First-principles data

When Ba4Pb3CrO12 [P2/m, monoclinic] is calculated with PBE+U, the a is 6.051 Å, the b is 5.998 Å, the c-axis length is 8.490 Å and the β (conventional cell) is 90.00 deg.
We ran DFT (PBEsol) on PdNiGe2 [Pmn21, orthorhombic] and found that its maximum first-shell Pd–neighbour separation r_max is 2.906 Å.
When NbPtSe2Te2 [P2/m, monoclinic] is calculated with DFT-LDA (remark: doubtful: it relaxed to a cell whose proportions differ from the given one's by over 8%), the density of electronic states g(E) within roughly 0.2 eV on either side of the Fermi level is 0.612 states/eV per atom.
When ScSbSeTe2 [R3m, rhombohedral] is calculated with LDA (VWN) (remark: doubtful), the density of electronic states g(E) within roughly 0.2 eV on either side of the Fermi level is 0.022 states/eV per atom.
We ran PET-OMat-S (machine-learned potential) on LaRhGe3 [I4mm] and found that its V/N is 20.3 Å³/atom.
We ran vdW-DF-cx on SrFe2P4O14 [P-1, triclinic] (+3% biaxial strain parallel to (001)) (remark: not the ground state) and found that its largest local spin magnetic moment μ_spin is 4.092 Bohr magnetons.
When InSbSeTe2 [Cm, monoclinic] is calculated with HSE06 hybrid DFT, the calculated min. direct gap is 0.746 eV.
We ran DFT (PBE) on CdHg3STe3 [Pmm2, orthorhombic] (+2.25% strain applied along the [100] axis) and found that its lowest zone-centre optic mode frequency (negative when imaginary) is 14.10 cm^-1.
We ran DFT-LDA on BN [P-6m2, hexagonal] (-0.8% biaxial strain parallel to (0001)) and found that its strain energy is 3.963 meV per atom and its mean in-plane stress (negative in compression) is -9.275 GPa.
We ran DFT (PBEsol) on ZrTi3MoN5 [R3m, rhombohedral] (-2.4% biaxial strain parallel to (0001)) and found that its density of electronic states g(E) within roughly 0.2 eV on either side of the Fermi level is 0.367 states/eV per atom, its strain energy is 18.58 meV per atom and its mean in-plane stress (negative in compression) is -12.62 GPa.
When Re2AuGa [P4/mmm] is calculated with DFT (PBEsol), the calculated energy band gap is 0.00 eV.
When InGa3B4O12 [R32, rhombohedral] is calculated with HSE06 hybrid DFT, the calculated energy band gap is 4.10 eV.
We ran Tersoff (force field) on CSi7 [Pm, monoclinic] and found that its V/N is 17.0 Å³/atom.
When NaCl-type NaBr is calculated with AM05 (remark: without LO-TO splitting), the maximum zone-center phonon frequency (no LO-TO splitting) is 125 cm^-1. In the lab, NaBr (Fm-3m) shows a highest zone-centre phonon of 135 cm⁻¹ (film, far-infrared transmission).
We ran SevenNet-0 (machine-learned potential) on K5NBr2 [P4/mmm, tetragonal] and found that its lowest zone-centre optic mode frequency (negative when imaginary) is 28.26 cm^-1.
When Re2S2SeTe [P3m1] is calculated with PBE+D3(BJ), the density of electronic states g(E) within roughly 0.2 eV on either side of the Fermi level is 0.798 states/eV per atom.
We ran PET-MAD-S 1.6 (machine-learned potential) on a nanosheet of FeTaSe4 (uniaxial ε = +1.2% along the shortest lattice translation) and found that its strain energy is 0.935 meV per atom and its uniaxial stress as force per unit width (positive for tension) is 0.778 N/m.
We ran LAK on Pb3Ti2SnO9 [Pm, monoclinic] (+0.75% biaxial strain parallel to (001)) and found that its calculated min. direct gap is 2.641 eV.
We ran r2SCAN meta-GGA on AgGaSeS [I212121, orthorhombic] and found that its average electron effective mass is 0.14 m_e.
We ran SCAN on Au3TaS2Te2 [Cmm2, orthorhombic] and found that its ΔE_f is -0.38 eV atom⁻¹.
When TiSiO4 [F-43m, cubic] (+0.75% biaxial strain parallel to (001)) is calculated with DFT (PBE), the calculated density is 1.843 g/cm^3, the nearest-neighbor distance averaged over all atoms is 1.664 Å, the minimum first-shell distance around Ti is 1.812 Å, the maximum first-shell Ti–neighbour separation r_max is 1.812 Å and the relative change in the (001) interplanar spacing is -1.125 %.
We ran Vashishta (force field) on zinc blende SiC (at a pressure of 10 GPa) and found that its V/N is 9.9 Å³/atom. Experiment gives SiC (F-43m) at ambient pressure a volume of 10.35 Å³/atom (diffraction).
When SmFe6Se8 [R-3] is calculated with DFT (PBE), the ΔE_f is -0.70 eV atom⁻¹.
When Zn3SeTe2 [I-4m2, tetragonal] (-1.2% strain applied along the [001] axis) is calculated with DFT-LDA, the average electron effective mass is 0.08 m_e.
We ran MACE-MPA-0 (machine-learned potential) on TiCoAgAl [P4mm, tetragonal] (-3.6% biaxial strain parallel to (001)) and found that its strain energy is 18.87 meV per atom and its mean in-plane stress (negative in compression) is -5.851 GPa.
When Mn3PtAu2Sb3 [P3m1] is calculated with PET-OMat-S (machine-learned potential) (remark: without LO-TO splitting), the maximum zone-center phonon frequency (no LO-TO splitting) is 174 cm^-1.
When InS [C2/m] is calculated with DFT-LDA (remark: doubtful: it includes the strain energy of another functional's geometry), the energy per atom referenced to the P63/mmc structure is -29.64 meV per atom.
When MgZnAl4O8 [F-43m] is calculated with MACE-MPA-0 (machine-learned potential), the Voigt–Reuss–Hill shear modulus is 98.85 GPa, the Young's modulus E in the Hill approximation is 253.1 GPa, the C11 is 275.6 GPa, the C12 is 150.1 GPa and the C44 is 134.1 GPa.
We ran PET-OMat-S (machine-learned potential) on ScCuCdAl [F-43m, cubic] and found that its V/N is 17.5 Å³/atom.
When TaAl5 [P6322, hexagonal] is calculated with r2SCAN meta-GGA (remark: doubtful), the density of electronic states g(E) within roughly 0.4 eV on either side of the Fermi level is 0.438 states/eV per atom.
We ran DFT (PBE) on 4H-ZnS (+3.6% biaxial strain parallel to (0001)) and found that its strain energy is 21.39 meV per atom and its mean in-plane stress (negative in compression) is 4.617 GPa.
When SiGe [I-4m2, tetragonal] (ε_biax = -2.4% in the (001) plane, all other strains zero) is calculated with DFT (PBEsol), the calculated energy band gap is 0.22 eV. As measured, Si0.5Ge0.5 (alloy, amorphous) has an optical gap of 1.45 eV (film, hydrogenated a-Si,Ge:H, about 50 at.% Ge, glow discharge, Tauc plot).